Crystal  Space group  System  Functional  Remark  Largest spin moment on one atom [μB]  expt.
WMo2VTe8  P3m1  -  r²SCAN+rVV10  -  1.234  -
CmCl3  P63/m  -  PBEsol  -  6.676  -
NaAgMnTe2  P3m1  -  LDA  not the ground state  4.094  -
RbTiSe2  C2/c  (001) surface plane, 5.5 Å slab  HSE03  -  0.830  -
CrSbSe  P213  (001) surface plane, 6.3 Å slab  PBEsol  -  2.930  -
CeAu2Ge2  Fmmm  -  PBEsol  -  0.682  CeAu2Ge2 (ThCr2Si2-type tetragonal, I4/mmm): ordered moment = 1.88 μB (powder, for Ce, 1.5 K, neutron diffraction)
orthorhombic CuGeO3  Pmma  -  optB88-vdW  not the ground state; doubtful  0.074  -
RhSeSO8  Cm  -  HSE06+D3(BJ)  -  0.727  -